Calculated properties

tetragonal NaMnAs (P4/nmm) by DFT-PBE -> highest spin magnetic moment among all atomic sites 3.283 μB [measured: ordered moment 4 μB (tetragonal Cu2Sb-type, powder, for Mn, neutron diffraction)]
tetragonal In2GaP3 (100) surface (I-4m2), 10.1 Å thin film by HSE06@PBE -> calculated direct band gap 1.896 eV
rhombohedral InB3P2Sb2 (11-20) surface (R3m), 3.7 Å thin film by DFT-r2SCAN -> ionization potential 5.17 eV
trigonal InBP2 (11-20) surface (P3m1), 7.2 Å thin film by DFT (LDA) -> E_vac − E_CBM 4.45 eV
Pt2Sn3 (P63/mmc), neutral Sn vacancy (6-fold site), 30-atom cell, Pt-rich by DFT-PBEsol -> ΔE_f 1.21 eV
monoclinic Ag4AlIn3Te8 (C2) by DFT-PBE -> volume per atom 34.1 A^3/atom
cubic Ba3Sr (110) surface (Fm-3m), 6.8 Å thin film by DFT-PBEsol -> calculated bandgap 0.00 eV
MgSn2O3 (Cmme) by r²SCAN+D3(BJ) -> D(E) averaged from about 0.4 eV below to about 0.4 eV above E_F 0.050 states/eV per atom
monoclinic Zn3SSeTe (Cm) by DFT-PBE -> calculated bandgap 0.97 eV
α-GeSe (Pnma), 2D sheet, N = 3 layers by DFT (LDA) -> calculated bandgap 0.88 eV [measured: GeSe (Pnma): band gap 1.26 eV (nanostructure, 4 layers, diffuse reflectance)]
FePt2Ni (P4/mmm), Al substituting for Ni, 25% Al by rSCAN -> D(E) averaged from about 0.4 eV below to about 0.4 eV above E_F 0.750 states/eV per atom, spin polarization near E_F -52.68 %, total spin moment per cell 17.38 μB, highest spin magnetic moment among all atomic sites 3.261 μB
rhombohedral InSbSeTe2 (R3m), 2D sheet, N = 2 layers by revPBE+D3(BJ) -> calculated bandgap 0.34 eV
tetragonal BaClBr (P4/nmm) by DFT-PBE -> heat of formation -2.47 eV per atom
monoclinic Ti3IrSi4 (Pm), substitutional Ge on the Si site (site 2 of 4), x_Ge = 6.25% by DFT-PBEsol -> a 4.913 Å, cell parameter along the b axis 3.778 Å, unit-cell edge length c 6.140 Å, average distance from the impurity site to the 9 nearest atoms 2.612 Å, atomic volume change ΔΩ/Ω_0 0.639 %
trigonal HfZrSe4 (P-3m1), substitutional Cl on the Se site (site 4 of 4), 1/24 substitution by DFT-HSE06 -> calculated largest gap near E_F 0.372 eV, calculated E_LUMO − E_HOMO 0.000 eV
WMo2Si6, (001) thin film, approximately 10 Å in thickness, {100}-oriented in the parent tetragonal frame, niobium in place of the outermost molybdenum by DFT-PBE -> calculated bandgap 0.00 eV